Simulation summary

Within PBEsol, hexagonal NbCoSi (P-62m) is found to have a density of 7.567 g/cm³, a mean distance to the nearest neighbour of 2.383 Å, a lattice constant a of 6.160 Å, a lattice constant c of 3.604 Å and a mean distance from the Si site to its 12 nearest neighbours of 2.650 Å.
Within r2SCAN, trigonal ScGaSi2 (P-3m1) is found to have a density of 4.001 g/cm³, a mean distance to the nearest neighbour of 2.526 Å, a lattice constant a of 4.123 Å, a lattice constant c of 9.636 Å and a mean distance from the Ga site to its 4 nearest neighbours of 2.443 Å.
Within PBEsol, orthorhombic Co5CuTi6 (Cmmm) is found to have a density of 6.927 g/cm³, a mean distance to the nearest neighbour of 2.541 Å, a lattice constant a of 4.166 Å, a lattice constant b of 12.51 Å, a lattice constant c of 5.939 Å and a mean distance from the Ti site to its 14 nearest neighbours of 2.728 Å.
trigonal Zr2SnS3Se3 (P3m1) was studied in r²SCAN+rVV10, where its density equals 4.829 g/cm³, its mean distance to the nearest neighbour equals 2.626 Å, its lattice constant a equals 3.729 Å, its lattice constant c equals 18.11 Å and its mean distance from the Zr site to its 6 nearest neighbours equals 2.655 Å.
Within r²SCAN+D3(BJ), Bi3InS6 (R-3m) (R-3m order with 17% unlike pairs) is found to have a density of 6.176 g/cm³, a mean distance to the nearest neighbour of 2.718 Å, a lattice constant a of 3.958 Å and a lattice constant c of 111.1 Å.
Within r2SCAN, orthorhombic AlNb2Mo (Immm) is found to have a density of 7.608 g/cm³, a mean distance to the nearest neighbour of 2.709 Å, a lattice constant a of 3.374 Å, a lattice constant b of 4.518 Å, a lattice constant c of 8.840 Å and a mean distance from the Al site to its 14 nearest neighbours of 2.990 Å.
Within rev-vdW-DF2, monoclinic CrPTe3 (C2/m) is found to have a density of 5.737 g/cm³, a mean distance to the nearest neighbour of 2.570 Å, a lattice constant a of 6.862 Å, a lattice constant b of 11.73 Å, a lattice constant c of 7.082 Å and a β of the conventional cell of 108.9 °.
Within PBEsol, monoclinic Cu2SnSeS2 (Cc) is found to have a density of 5.232 g/cm³, a mean distance to the nearest neighbour of 2.308 Å, a lattice constant a of 6.714 Å, a lattice constant b of 11.60 Å, a lattice constant c of 6.731 Å and a β of the conventional cell of 109.6 °.
CeLi2Zn3 (P6/mmm) was studied in PBEsol, where its density equals 5.726 g/cm³, its mean distance to the nearest neighbour equals 2.685 Å, its lattice constant a equals 5.233 Å, its lattice constant c equals 4.281 Å and its mean distance from the Li site to its 6 nearest neighbours equals 2.620 Å.
Within r2SCAN, Sr2CoWO6 (I4/m) is found to have a density of 6.878 g/cm³, a mean distance to the nearest neighbour of 2.074 Å, a lattice constant a of 5.510 Å, a lattice constant c of 8.176 Å and a mean distance from the Co site to its 4 nearest neighbours of 2.024 Å. Experimentally, it has a = 5.582, c = 7.982 Å (powder XRD).
triclinic C14H8AuAs6O2 (P-1) (pressure: 3 GPa) was studied in rVV10, where its density equals 3.629 g/cm³, its mean distance to the nearest neighbour equals 1.357 Å and its mean distance from the As site to its first shell of neighbours equals 1.815 Å.
monoclinic Na2PbZn2S4 (C2/m) was studied in HSE06, where its density equals 3.959 g/cm³, its mean distance to the nearest neighbour equals 2.495 Å, its lattice constant a equals 15.10 Å, its lattice constant b equals 3.915 Å, its lattice constant c equals 8.426 Å and its β of the conventional cell equals 120.3 °.
Within r2SCAN, orthorhombic Cs2MgGe (Cmcm) is found to have a density of 3.517 g/cm³, a mean distance to the nearest neighbour of 3.279 Å, a lattice constant a of 11.82 Å, a lattice constant b of 8.622 Å, a lattice constant c of 6.720 Å and a mean distance from the Ge site to its 2 nearest neighbours of 2.602 Å.
cubic Zr3GaC (Pm-3m) was studied in r2SCAN, where its density equals 6.484 g/cm³, its mean distance to the nearest neighbour equals 2.435 Å, its lattice constant a equals 4.498 Å and its mean distance from the Zr site to its 2 nearest neighbours equals 2.249 Å.
monoclinic AlGaV2O8 (Cm) was studied in r2SCAN, where its density equals 4.112 g/cm³, its mean distance to the nearest neighbour equals 1.771 Å, its lattice constant a equals 11.86 Å, its lattice constant b equals 3.621 Å, its lattice constant c equals 6.447 Å and its β of the conventional cell equals 107.6 °.
hexagonal CeSn (P63/mmc) was studied in PBEsol, where its density equals 6.791 g/cm³, its mean distance to the nearest neighbour equals 3.168 Å, its lattice constant a equals 4.351 Å, its lattice constant c equals 7.721 Å and its shortest distance from Sn to another atom equals 3.168 Å.
Within r2SCAN, orthorhombic Pd5P (Cmme) is found to have a density of 10.51 g/cm³, a mean distance to the nearest neighbour of 2.509 Å, a lattice constant a of 5.652 Å, a lattice constant b of 7.308 Å, a lattice constant c of 8.616 Å and a mean distance from the P site to its 12 nearest neighbours of 2.780 Å.
PtTeO (P4/mmm) was studied in PBEsol, where its density equals 11.03 g/cm³, its mean distance to the nearest neighbour equals 2.346 Å, its lattice constant a equals 3.093 Å, its lattice constant c equals 5.329 Å and its mean distance from the Pt site to its 4 nearest neighbours equals 2.187 Å.
Within r2SCAN, IrP (Pnma) is found to have a density of 12.81 g/cm³, a mean distance to the nearest neighbour of 2.318 Å, a lattice constant a of 5.562 Å, a lattice constant b of 3.627 Å, a lattice constant c of 5.735 Å and a mean distance from the Ir site to its 6 nearest neighbours of 2.488 Å.
Within r2SCAN, trigonal TaNbRu4 (P-3m1) is found to have a density of 12.26 g/cm³, a mean distance to the nearest neighbour of 2.629 Å, a lattice constant a of 5.078 Å, a lattice constant c of 8.222 Å and a mean distance from the Ru site to its 6 nearest neighbours of 2.548 Å.
Ca2Au4GaGe3 (P-4m2) was studied in PBEsol, where its density equals 9.595 g/cm³, its mean distance to the nearest neighbour equals 2.681 Å, its lattice constant a equals 4.286 Å, its lattice constant c equals 10.89 Å and its mean distance from the Ca site to its 16 nearest neighbours equals 3.369 Å.
Within r2SCAN, orthorhombic Mg2Si3 (Pnnm) is found to have a density of 2.303 g/cm³, a mean distance to the nearest neighbour of 2.527 Å, a lattice constant a of 5.673 Å, a lattice constant b of 6.461 Å, a lattice constant c of 5.226 Å and a mean distance from the Si site to its first shell of neighbours of 2.396 Å.
Within r2SCAN, rhombohedral Hg5Se4Te (R3m) is found to have a density of 7.789 g/cm³, a mean distance to the nearest neighbour of 2.693 Å, a lattice constant a of 4.436 Å, a lattice constant c of 54.30 Å and a mean distance from the Hg site to its 4 nearest neighbours of 2.717 Å.
cubic GdAuCu4 (F-43m) was studied in PBEsol, where its density equals 11.58 g/cm³, its mean distance to the nearest neighbour equals 2.619 Å, its lattice constant a equals 7.040 Å and its mean distance from the Gd site to its 16 nearest neighbours equals 2.953 Å. Experiment gives it a = 7.138 Å (AuBe5 type, 298 K, annealed at 500 C, value read from a graph, X-ray powder diffraction).